Computed values

DFT-r2SCAN run on ZrTi3N2 (space group Imma), at 8 GPa (remark: without LO-TO splitting) finished: highest phonon wavenumber at q = 0 (without LO–TO splitting) = 658 1/cm
BEEF-vdW run on GaSb3Se3Te3 (space group Pm, no. 6) finished: enthalpy of formation = -0.2 eV/atom
DFT-HSE06 run on VCsF3 (space group Pm-3m, no. 221) finished: Hill-averaged shear modulus GH = 38.78 GPa, Hill-averaged Young's modulus = 97.90 GPa, highest spin moment of any atom = 2.494 μB, Voigt-Reuss-Hill Poisson ratio ν_VRH = 0.262, polycrystalline P-wave velocity = 4.874 km/s, aggregate shear-wave velocity VS = 2.768 km/s
DFT-PBEsol run on Al2InN3 (space group P3m1, no. 156), ε_[0001] = +1%, uniaxial finished: E_strained − E_unstrained = 1.238 meV per atom, longitudinal stress in uniaxial tension (+) or compression (−) = 3.422 GPa
AIREBO (force field) run on cubic diamond (carbon) finished: volume per atom = 6 Å³ per atom [measured: volume = 5.67 Å³/atom (283 K, diffraction)]
HSE06+D3 run on SrZnAsI (space group R-3m), on the lattice of CaZnAsI finished: nearest-neighbor distance averaged over all atoms = 2.839 Å, mean distance d_avg of the 6 nearest atoms from the Sr site = 3.135 Å
DFT-PBEsol run on PbSn8Si (space group I-4, no. 82) finished: density of states within about 0.2 eV of the Fermi energy = 0.065 states/eV per atom, Hill-averaged shear modulus GH = 22.17 GPa, Hill-averaged Young's modulus = 56.75 GPa, single-crystal elastic constant C11 = 68.11 GPa, single-crystal elastic constant C12 = 28.27 GPa, single-crystal elastic constant C13 = 32.52 GPa
PBEsol+DMFT run on GaIrTiBa (space group F-43m, no. 216) finished: largest long-lived d-shell local moment in the paramagnetic state = 0.121 μB, largest equal-time local magnetic moment of any d shell = 1.694 μB, mass enhancement m*/m = 1.163
PET-OMat-S (machine-learned potential) run on ordered Cs1.5Rb0.5S (space group P-4m2, no. 115) finished: Hill-averaged shear modulus GH = 5.65 GPa, Hill-averaged Young's modulus = 14.92 GPa, single-crystal elastic constant C11 = 22.22 GPa, single-crystal elastic constant C12 = 11.78 GPa, single-crystal elastic constant C13 = 7.26 GPa, single-crystal elastic constant C33 = 26.71 GPa
PET-OMat-S (machine-learned potential) run on Pt2MoZr3 (space group P4/mmm, no. 123) finished: Hill-averaged shear modulus GH = 43.63 GPa, Hill-averaged Young's modulus = 119.6 GPa, single-crystal elastic constant C11 = 219.4 GPa, single-crystal elastic constant C12 = 133.1 GPa, single-crystal elastic constant C13 = 117.5 GPa, single-crystal elastic constant C33 = 214.2 GPa
DFT-PBEsol run on SnZnKRb (space group P2_1/m, no. 11), (001) plane strained biaxially by +3.6% finished: E_strained − E_unstrained = 3.916 meV per atom, mean in-plane normal stress in the tension-positive convention = 0.474 GPa
DFT-PBEsol run on Sn2Ge3 (space group Imma) finished: aggregate shear-wave velocity VS = 2.339 km/s, ΘD (elastic) = 256.6 K
DFT-HSE06 run on RhCsSe2 (space group P-3m1, no. 164) finished: conduction-band effective mass = 0.38 m₀
HISS run on PbCdBe2Se4 (space group I-4, no. 82) finished: volume per atom = 24 Å³ per atom
DFT-PBEsol run on Y3CoZn2 (space group P4/mmm) finished: volume per atom = 21 Å³ per atom
PET-MAD-S 1.6 (machine-learned potential) run on Zn5Rb (space group P6/mmm, no. 191) finished: wavenumber of the lowest-lying optical phonon at the Brillouin zone centre (negative if imaginary) = 59.07 1/cm
DFT-r2SCAN run on Ga2Al3InN6 (space group Cm, no. 8) finished: volume per atom = 11 Å³ per atom
rev-vdW-DF2 run on NS (sulfur mononitride) (space group P2_1/c, no. 14), at 1.5 gigapascals (remark: without LO-TO splitting) finished: highest phonon wavenumber at q = 0 (without LO–TO splitting) = 905 1/cm
DFT-r2SCAN run on In5N4P (space group R3m, no. 160), at 10 gigapascals finished: wavenumber of the lowest-lying optical phonon at the Brillouin zone centre (negative if imaginary) = 28.43 1/cm
PET-OMat-S (machine-learned potential) run on ScY3C2S2 (space group P3m1, no. 156) finished: volume per atom = 18 Å³ per atom
DFT-HSE06 run on NiRuW2 (space group Pmm2, no. 25), ε_[001] = -1%, uniaxial (remark: doubtful: the average over energy may be far from the value at the Fermi level itself, and can even change the other way) finished: density of states within about 0.2 eV of the Fermi energy = 0.623 states/eV per atom
DFT-r2SCAN run on Al2PBi (space group I-42d, no. 122) finished: enthalpy of formation = -0.3 eV/atom
DFT-HSE06 run on CrBa2SbSO5 (space group I4mm, no. 107) finished: total magnetic moment per atom = 0.3 μ_B/atom
PET-OMat-S (machine-learned potential) run on KLuIn2Br6 (space group R3) finished: wavenumber of the lowest-lying optical phonon at the Brillouin zone centre (negative if imaginary) = 34.30 1/cm